Computed values

Mg2CdZnS4 (R3m) by SevenNet-l3i5 (machine-learned potential) -> Voigt–Reuss–Hill shear modulus 18.92 GPa, aggregate Young's modulus Y (VRH) 51.07 GPa, elastic tensor component C11 86.53 GPa, elastic tensor component C12 43.67 GPa, elastic tensor component C13 38.19 GPa, elastic tensor component C33 96.87 GPa
Al2NP (Pmn21) by DFT-PBEsol -> Voigt–Reuss–Hill shear modulus 50.69 GPa, aggregate Young's modulus Y (VRH) 133.2 GPa, Voigt-Reuss-Hill Poisson ratio ν_VRH 0.314, Vickers hardness H_V from an empirical formula 7.655 GPa, v_L (polycrystal) 8.142 km s⁻¹, v_t (polycrystal) 4.240 km s⁻¹
Mg2Sc2Si2O (I4/mmm) by SevenNet-l3i5 (machine-learned potential) -> Voigt–Reuss–Hill shear modulus 36.79 GPa, aggregate Young's modulus Y (VRH) 93.84 GPa, elastic tensor component C11 148.8 GPa, elastic tensor component C12 46.93 GPa, elastic tensor component C13 33.30 GPa, elastic tensor component C33 110.9 GPa
K6F4BrCl (C2/m) by SevenNet-l3i5 (machine-learned potential) -> Voigt–Reuss–Hill shear modulus 10.42 GPa, aggregate Young's modulus Y (VRH) 26.52 GPa, maximum zone-centre vibrational frequency of the computational cell 227.2 cm-1, formation energy referenced to the Immm phases of K3F2Br and K3F2Cl 1.298 meV per atom, Voigt-Reuss-Hill Poisson ratio ν_VRH 0.272, v_L (polycrystal) 3.824 km s⁻¹
BaSrCdB2O6 (Cm) by DFT-PBEsol -> Voigt–Reuss–Hill shear modulus 37.63 GPa, aggregate Young's modulus Y (VRH) 99.41 GPa, Voigt-Reuss-Hill Poisson ratio ν_VRH 0.321, v_L (polycrystal) 5.159 km s⁻¹, v_t (polycrystal) 2.650 km s⁻¹
Al5As4Sb (R3m) by SevenNet-0 (machine-learned potential) -> Voigt–Reuss–Hill shear modulus 27.71 GPa, aggregate Young's modulus Y (VRH) 72.41 GPa, elastic tensor component C11 103.2 GPa, elastic tensor component C12 42.84 GPa, elastic tensor component C13 38.53 GPa, elastic tensor component C33 115.5 GPa
wurtzite InP (P63mc) by PET-OMAD-S (machine-learned potential) -> Voigt–Reuss–Hill shear modulus 29.91 GPa, aggregate Young's modulus Y (VRH) 77.56 GPa, relative energy vs. the sphalerite-type polymorph 3.19 meV per atom, Voigt-Reuss-Hill Poisson ratio ν_VRH 0.297, Vickers hardness H_V from an empirical formula 4.516 GPa, v_L (polycrystal) 4.662 km s⁻¹; vs measured: InP (F-43m): shear modulus = 33 GPa, Young's modulus = 86 GPa, Poisson's ratio = 0.292 (isotropic average of measured elastic constants), microindentation hardness = 4.1 GPa, longitudinal speed of sound = 5.16 km/s
Al2AuCu9 (P-3m1) by EAM (force field) -> Voigt–Reuss–Hill shear modulus 18.15 GPa, aggregate Young's modulus Y (VRH) 51.15 GPa, maximum zone-centre vibrational frequency of the computational cell 285.7 cm-1, formation energy referenced to the Pm-3m phases of AuCu3 and AlCu3 -1.234 meV per atom, Voigt-Reuss-Hill Poisson ratio ν_VRH 0.409, v_L (polycrystal) 3.703 km s⁻¹
double perovskite Ba2ScTaO6 (Fm-3m) by PET-OMAD-S (machine-learned potential) -> Voigt–Reuss–Hill shear modulus 94.52 GPa, aggregate Young's modulus Y (VRH) 235.3 GPa, elastic tensor component C11 289.8 GPa, elastic tensor component C12 85.62 GPa, elastic tensor component C44 89.79 GPa, Voigt-Reuss-Hill Poisson ratio ν_VRH 0.245
Ca2SnTe3 (Immm) by PET-OMAD-S (machine-learned potential) -> Voigt–Reuss–Hill shear modulus 24.57 GPa, aggregate Young's modulus Y (VRH) 60.95 GPa, Voigt-Reuss-Hill Poisson ratio ν_VRH 0.241, v_L (polycrystal) 3.743 km s⁻¹, v_t (polycrystal) 2.188 km s⁻¹, Debye characteristic temperature from elastic data 229.0 K
Ag3Al2GaO6 (C2/m) by MACE-MPA-0 (machine-learned potential) -> Voigt–Reuss–Hill shear modulus 64.08 GPa, aggregate Young's modulus Y (VRH) 168.3 GPa, maximum zone-centre vibrational frequency of the computational cell 635.8 cm-1, formation energy referenced to the R-3m phases of AgAlO2 and AgGaO2 3.750 meV per atom, Voigt-Reuss-Hill Poisson ratio ν_VRH 0.314, v_L (polycrystal) 6.096 km s⁻¹
SrAl2O4 (strontium aluminate) (P2_1/m) by DFT-PBEsol -> Voigt–Reuss–Hill shear modulus 84.01 GPa, aggregate Young's modulus Y (VRH) 212.7 GPa, maximum zone-centre vibrational frequency of the computational cell 686.6 cm-1, Voigt-Reuss-Hill Poisson ratio ν_VRH 0.266, v_L (polycrystal) 7.734 km s⁻¹, v_t (polycrystal) 4.366 km s⁻¹
Mo2PtRh (I4/mmm) by MACE-MPA-0 (machine-learned potential) -> Voigt–Reuss–Hill shear modulus 151.3 GPa, aggregate Young's modulus Y (VRH) 385.3 GPa, elastic tensor component C11 424.3 GPa, elastic tensor component C12 251.6 GPa, elastic tensor component C13 180.1 GPa, elastic tensor component C33 477.6 GPa
ZrPd2P2 (P-3m1) by PET-OMat-S (machine-learned potential) -> Voigt–Reuss–Hill shear modulus 52.77 GPa, aggregate Young's modulus Y (VRH) 140.9 GPa, elastic tensor component C11 212.6 GPa, elastic tensor component C12 111.9 GPa, elastic tensor component C13 109.0 GPa, elastic tensor component C33 197.9 GPa
SnSi5 (P3m1) by PET-MAD-S 1.6 (machine-learned potential) -> Voigt–Reuss–Hill shear modulus 44.39 GPa, aggregate Young's modulus Y (VRH) 111.4 GPa, elastic tensor component C11 138.8 GPa, elastic tensor component C12 45.92 GPa, elastic tensor component C13 38.19 GPa, elastic tensor component C33 160.3 GPa
HgIn2Se2Te2 (C2) by DFT-PBEsol -> Voigt–Reuss–Hill shear modulus 14.33 GPa, aggregate Young's modulus Y (VRH) 36.73 GPa, Voigt-Reuss-Hill Poisson ratio ν_VRH 0.281, v_L (polycrystal) 2.721 km s⁻¹, v_t (polycrystal) 1.501 km s⁻¹
CuRh3 (P4/mmm) by PET-OMat-S (machine-learned potential) -> Voigt–Reuss–Hill shear modulus 105.0 GPa, aggregate Young's modulus Y (VRH) 270.1 GPa, elastic tensor component C11 367.5 GPa, elastic tensor component C12 123.7 GPa, elastic tensor component C13 164.6 GPa, elastic tensor component C33 264.7 GPa
MgZn3SeTe2S (Pm) by PET-OMat-S (machine-learned potential) -> Voigt–Reuss–Hill shear modulus 19.82 GPa, aggregate Young's modulus Y (VRH) 51.92 GPa, Voigt-Reuss-Hill Poisson ratio ν_VRH 0.310, v_L (polycrystal) 3.968 km s⁻¹, v_t (polycrystal) 2.083 km s⁻¹, Debye characteristic temperature from elastic data 232.2 K
ScZrNi2 (Fm-3m) by SevenNet-l3i5 (machine-learned potential) -> Voigt–Reuss–Hill shear modulus 29.72 GPa, aggregate Young's modulus Y (VRH) 82.36 GPa, elastic tensor component C11 167.0 GPa, elastic tensor component C12 96.62 GPa, elastic tensor component C44 26.55 GPa, Voigt-Reuss-Hill Poisson ratio ν_VRH 0.386
PdAu2In (P4/mmm) by PET-OMAD-S (machine-learned potential) -> Voigt–Reuss–Hill shear modulus 30.02 GPa, aggregate Young's modulus Y (VRH) 84.29 GPa, elastic tensor component C11 176.5 GPa, elastic tensor component C12 137.2 GPa, elastic tensor component C13 128.9 GPa, elastic tensor component C33 171.3 GPa
Sc7GaN8 (I4/mmm) by DFT-PBEsol -> Voigt–Reuss–Hill shear modulus 156.0 GPa, aggregate Young's modulus Y (VRH) 375.6 GPa, elastic tensor component C11 404.0 GPa, elastic tensor component C12 109.1 GPa, elastic tensor component C13 118.7 GPa, elastic tensor component C33 401.2 GPa
Ba2YS3 (P-3m1) by PET-OMat-S (machine-learned potential) -> Voigt–Reuss–Hill shear modulus 32.30 GPa, aggregate Young's modulus Y (VRH) 80.60 GPa, elastic tensor component C11 89.80 GPa, elastic tensor component C12 25.63 GPa, elastic tensor component C13 39.54 GPa, elastic tensor component C33 92.25 GPa
AgInSe2O8 (C2/m) by MACE-MPA-0 (machine-learned potential) -> Voigt–Reuss–Hill shear modulus 15.60 GPa, aggregate Young's modulus Y (VRH) 40.82 GPa, Voigt-Reuss-Hill Poisson ratio ν_VRH 0.309, v_L (polycrystal) 3.605 km s⁻¹, v_t (polycrystal) 1.896 km s⁻¹, Debye characteristic temperature from elastic data 249.3 K
Pd5Pt (P4/mmm) by MACE-MPA-0 (machine-learned potential) -> Voigt–Reuss–Hill shear modulus 51.98 GPa, aggregate Young's modulus Y (VRH) 140.7 GPa, elastic tensor component C11 258.5 GPa, elastic tensor component C12 86.87 GPa, elastic tensor component C13 140.9 GPa, elastic tensor component C33 191.7 GPa